First-principles data

1. Pt7Ag4 (C2/m): DFT (r2SCAN) volume 15.9 Å³ per atom
2. ZrB (Pnma), on the lattice of TiB: DFT-PBEsol elastic Debye temperature 748.0 K
3. V3Fe4 (I4/mmm), +1% biaxial strain in the (001) plane: DFT-PBEsol (remark: doubtful) strain normal to the (001) plane -0.824 %
4. Al<sub>3</sub>Rh<sub>5</sub> (Cmmm, No. 65), (010) biaxial strain, ε = +1%: CHGNet 0.3.0 (machine-learned potential) energy relative to the unstrained cell 1.676 meV/atom, mean in-plane stress, positive in tension 1.976 GPa
5. Mg<sub>8</sub>SSe<sub>7</sub> (P3m1, No. 156): DFT-PBEsol mean electron mass 0.20 electron masses
6. Y2AgCd (P4/mmm), +3.6% biaxial strain in the (001) plane, other dimensions held: DFT (r2SCAN) calculated band gap 0.00 eV
7. Mn4HgS4Te (Cm): MACE-MPA-0 (machine-learned potential) lowest optical phonon at the zone centre (negative if imaginary) 30.23 cm⁻¹
8. Ti2ZrSe2Te4 (P3m1), +0.8% biaxial strain in the (0001) plane: rVV10 volume 28.4 Å³ per atom
9. IrNi2Si4 (R-3m): hybrid DFT (HSE06) calculated band gap 0.00 eV
10. AgNiPt<sub>2</sub>Si<sub>4</sub> (Pm, No. 6), (001) biaxial strain, ε = +3%: MACE-MPA-0 (machine-learned potential) volume 15.3 Å³ per atom
11. Ba<sub>2</sub>NiP<sub>2</sub> (I4/mmm, No. 139), P = 2 GPa: DFT-PBEsol volume 28.4 Å³ per atom
12. O<sub>5</sub>Os<sub>4</sub> (Cmcm, No. 63): vdW-DF-cx density of states within about 0.4 eV of the Fermi level 0.609 states/eV per atom
13. B6Sb (R-3m): PET-OMAD-S (machine-learned potential) energy of formation 0.01 eV per atom
14. ErNiO3 (Pnma): PBE+U volume 10.8 Å³ per atom [expt.: ErNiO3 (P21/c): volume = 10.52 Å³/atom (diffraction)]
15. VPdCoNi (Pmmm): DFT (LDA) bulk modulus 265 GPa
16. CoSi (C2/m): DFT (r2SCAN) density 6.269 g/cm³, mean distance to the nearest neighbour 2.307 Å, lattice constant a 10.87 Å, lattice constant b 3.635 Å, lattice constant c 4.763 Å, β of the conventional cell 101.6 ° [expt.: CoSi (cubic, P213): density = 6.6 g/cm³]
17. AgAlO<sub>5</sub>Sc<sub>2</sub> (P3m1, No. 156): DFT (r2SCAN) hole mass (harmonic mean over directions) 1.629 m_e
18. AgCo<sub>4</sub>IrTi<sub>2</sub> (P4/mmm, No. 123): MACE-MPA-0 (machine-learned potential) lowest optical phonon at the zone centre (negative if imaginary) 115.5 cm⁻¹
19. Ge<sub>4</sub>Se<sub>3</sub>SnTe<sub>2</sub> (I4mm, No. 107), (110) biaxial strain, ε = -2%: DFT-PBEsol volume 23.8 Å³ per atom
20. TiSiGe (P2/c), -3% biaxial strain in the (010) plane: DFT (r2SCAN) longest distance from Ti to its first shell of neighbours 3.220 Å, strain normal to the (010) plane 0.981 %
21. Fe<sub>5</sub>Si<sub>4</sub>W (P4/mmm, No. 123): TM density of states within about 0.2 eV of the Fermi level 0.280 states/eV per atom
22. rhombohedral yttrium oxychloride: r2SCAN+rVV10 hole mass (harmonic mean over directions) 1.974 m_e
23. LiLa2TaO6 (P21/c), +1.2% shear strain between [100] and [010]: hybrid DFT (HSE06) calculated band gap 5.64 eV
24. Cd2InSbO6 (R3), +1.5% uniaxial strain along [0001]: sX-LDA calculated smallest direct gap 2.189 eV
25. AuFeZr<sub>2</sub> (Pmc2<sub>1</sub>, No. 26): PBEsol+DMFT largest lasting moment of a d shell in the paramagnet 0.350 μB, largest instantaneous moment of a d shell 1.783 μB, mass enhancement of the quasiparticles 1.195
26. CN<sub>2</sub>TaW<sub>2</sub> (P3m1, No. 156): PET-OMat-S (machine-learned potential) lowest optical phonon at the zone centre (negative if imaginary) 99.41 cm⁻¹
27. GeV<sub>8</sub> (I4/mmm, No. 139), lattice fixed to that of Mn<sub>8</sub>Ge: DFT (r2SCAN) mean distance to the nearest neighbour 2.419 Å, mean distance from the V site to its 12 nearest neighbours 2.490 Å
28. Cd<sub>4</sub>S<sub>3</sub>Se (Pc, No. 7): DFT (r2SCAN) energy relative to the Pmn21 order 1.177 meV/atom
29. zinc-blende CdS (F-43m): DFT-PBEsol mean electron mass 0.11 electron masses [expt.: CdS (wurtzite, zincblende): electron mass = 0.21 m_e (300 K)]
30. C<sub>4</sub>LaNi<sub>2</sub> (I4<sub>1</sub>/amd, No. 141): hybrid DFT (HSE06) calculated band gap 0.00 eV
31. Ag<sub>2</sub>As<sub>2</sub>Ba (I4/mmm, No. 139), -0.8% uniaxial deformation along [001]: DFT (r2SCAN) density of states within about 0.2 eV of the Fermi level 0.329 states/eV per atom, energy relative to the unstrained cell 0.243 meV/atom, uniaxial stress, positive in tension -0.433 GPa
32. AlGaSSe<sub>2</sub>TeZn (P1, No. 1): optB88-vdW (remark: doubtful: it includes the strain energy of another functional's geometry) energy of formation -0.74 eV per atom